Calculated properties

Measurements on Na2MoO4 (Fd-3m) find a static permittivity of 4.1 (α, ceramic, at 13.394 GHz, sintered at 660 °C). Within PBEsol, Na₂MoO₄ (#227) is found to have an ε(0) of 6.4.
AsF₅ (#87) (at 2 gigapascals) was studied in PBE+D3(BJ) (remark: without LO-TO splitting), where its ω_max(Γ) equals 740 1/cm.
TaNb₂N₃ (#12) (at 7.5 gigapascals) was studied in PBE, where its atomic volume equals 10.6 A^3/atom.
AuIn2Sn2 (I4mm) was studied in PBEsol, where its bulk elastic modulus equals 57 GPa.
In experiments on Cd0.5Zn0.5Se (alloy, F-43m), the band gap is 2.1 eV (experimental value quoted from Adachi's 2009 compilation). Within rev-vdW-DF2, ordered Cd₀.₅Zn₀.₅Se (#115) is found to have a theoretical Eg of 0.58 eV.
Within revPBE+D3(BJ), Sn2GeSi3N8 (Pm) (+1.5% biaxial strain in the (001) plane) (remark: doubtful) is found to have a hole eff. mass (directional harmonic avg.) of 2.493 m0.
Within PBEsol, Au4Pb2P3Sb (Cm) (-1% uniaxial strain along [100]) is found to have a DOS near EF (about ±0.2 eV) of 0.353 states/eV per atom, an energy difference ΔE with respect to the unstrained lattice of 0.949 meV per atom and a σ (uniaxial, tension positive) of -1.227 GPa.
Within r²SCAN, MoCoP₂ (#164) is found to have a DOS near EF (about ±0.2 eV) of 0.523 states/eV per atom and an average vF of 4.112 10⁵ m/s.